Calculated properties

1. AlGePo [P-3m1]: DFT-HSE06 computed electronic band gap 0.88 eV
2. rhombohedral thallium erbium telluride TlErTe2 [R-3m, No. 166]: DFT-HSE06 (remark: 4f levels left out) computed electronic band gap 0.96 eV
3. orthorhombic cesium manganese sulfide Cs2MnS2 [Ibam, No. 72]: DFT-HSE06 computed electronic band gap 3.54 eV
4. full-Heusler Ru2TiGa: DFT-r2SCAN computed electronic band gap 0.00 eV
5. Zn4Te3S [P-43m]: DD-r2SCANH with spin-orbit coupling computed electronic band gap 2.05 eV
6. NaSbTe2 [R-3m]: DFT-HSE06 computed electronic band gap 1.15 eV; vs expt.: NaSbTe2 (alloy, Fm-3m): band gap 0.47 eV
7. Zn3Ga2Se6 [P3m1]: DFT-HSE06 computed electronic band gap 0.00 eV
8. orthorhombic zirconium niobium carbide ZrNb2C3 [Immm, No. 71]: DFT-PBEsol computed electronic band gap 0.00 eV
9. triclinic Sr14Nb12O42N [P1, No. 1], non-spin-polarized: DFT-r2SCAN computed electronic band gap 0.00 eV
10. tetragonal calcium mercury zinc sulfide Ca2HgZnS4 [I-42m, No. 121]: DFT-HSE06 computed electronic band gap 2.54 eV
11. tetragonal silver magnesium indium telluride AgMg2InTe4 [I-42m, No. 121]: DD-r2SCANH with spin-orbit coupling computed electronic band gap 2.20 eV
12. monoclinic lead zirconium fluoride PbZrF6 [C2/m, No. 12]: G0W0 with spin-orbit coupling computed electronic band gap 7.64 eV
13. monoclinic Cu2CdGeTeS3 [Cm, No. 8]: DFT-r2SCAN computed electronic band gap 0.49 eV
14. orthorhombic praseodymium rhodium silicide PrRhSi2 [Cmcm, No. 63]: DFT-r2SCAN (remark: 4f levels left out) computed electronic band gap 0.00 eV
15. ordered inverse spinel Zn2TiO4: DFT-HSE06 computed electronic band gap 4.18 eV; vs expt.: Zn2TiO4 (cubic inverse spinel, Fd-3m): optical gap 3.56 eV (direct Tauc plot, phase assigned within multiphase powder, diffuse reflectance Tauc plot)
16. tetragonal sodium magnesium phosphide NaMgP [P4/nmm, No. 129]: r2SCAN+rVV10 computed electronic band gap 2.30 eV